Simulation summary

Within GFN1-xTB (tight binding), wurtzite aluminum arsenide in P6₃mc ((101̄0) in-plane biaxial strain of +3.6%) is found to have a V/N of 22.6 Å³/atom. Measurements on unstrained AlAs (F-43m) find a volume of 22.67 Å³/atom (diffraction).

Within MACE-MPA-0 (machine-learned potential), As2 Ga1 In2 P1 in Imm2 ((100) in-plane biaxial strain of +0.5%) is found to have a V/N of 26.8 Å³/atom.

Within CHGNet 0.3.0 (machine-learned potential), Li1 O2 Ti1 in I4₁/amd is found to have a V/N of 8.9 Å³/atom.

Sc7GaN8 in C2/m was studied in PET-OMat-S (machine-learned potential), where its V/N equals 11.3 Å³/atom.

Cu1 O3 Ta1 in Cmcm was studied in GGA-PBEsol, where its V/N equals 14.9 Å³/atom.

Li2LuIn in Fm-3m was studied in GGA-PBE, where its V/N equals 19.4 Å³/atom.

Al4Se3S in P3m1 was studied in PBE+D3(BJ), where its V/N equals 23.8 Å³/atom.

B20 nickel monosilicide was studied in r²SCAN, where its V/N equals 11.1 Å³/atom. In experiments on NiSi (Pnma), the volume is 12.10 Å³/atom (diffraction).

Cu in Fm-3m was studied in GGA-PBEsol, where its V/N equals 11.4 Å³/atom. Experiment gives it a volume of 11.50 Å³/atom (diffraction).

Se1 Te7 V3 W1 in Pm was studied in rev-vdW-DF2, where its V/N equals 23.9 Å³/atom.

B1 Cl1 N2 Zr1 in I4̄m2 was studied in LDA, where its V/N equals 13.2 Å³/atom.

rutile chromium dioxide (initial structure: rutile) was studied in GGA-PBEsol, where its V/N equals 9.3 Å³/atom. When it is measured, the volume is 9.50 Å³/atom (diffraction).

Within GGA-PBE, C4 Ge1 Si3 in P3m1 is found to have a V/N of 10.9 Å³/atom.

Hg2 S1 Se1 in P4̄m2 was studied in AM05, where its V/N equals 27.5 Å³/atom.

Within MACE-MPA-0+D3(BJ) (machine-learned potential), Na3As-type lithium phosphide is found to have a V/N of 13.6 Å³/atom. Experimentally, it has a volume of 14.63 Å³/atom (167 K, diffraction).

Ge2 Sc2 Te5 in P3̄m1 ((0001) in-plane biaxial strain of +2%) was studied in rev-vdW-DF2, where its V/N equals 29.3 Å³/atom.

Within r²SCAN, InGaS2 in Pmn21 (remark: doubtful: it relaxed to a cell whose proportions differ from the given one's by over 8%) is found to have a V/N of 23.1 Å³/atom.

Al1 Ga1 O3 in Pmn2₁ was studied in PBE+D3(BJ), where its V/N equals 13.9 Å³/atom.

Within GGA-PBE, Ge2 Se2 Sn1 Te1 in I4/mmm is found to have a V/N of 27.0 Å³/atom.

Within GGA-PBEsol, Sb1 Tm1 Zr1 in I4/mmm (+2.4% uniaxial deformation along [110]) is found to have a V/N of 25.2 Å³/atom.

Mg4 O8 Sn1 Ti1 in P2/m was studied in GGA-PBEsol, where its V/N equals 10.7 Å³/atom.

Hf3 Nb1 O8 in C222 (+0.8% uniaxial deformation along [100]) was studied in PET-MAD-S 1.6 (machine-learned potential), where its V/N equals 13.9 Å³/atom.

Within GGA-PBEsol, Ag1 Al1 K4 Sn2 in C2/m is found to have a V/N of 34.4 Å³/atom.

Within PET-MAD-S 1.6 (machine-learned potential), NaYIr5Au5 in Cmm2 is found to have a V/N of 18.7 Å³/atom.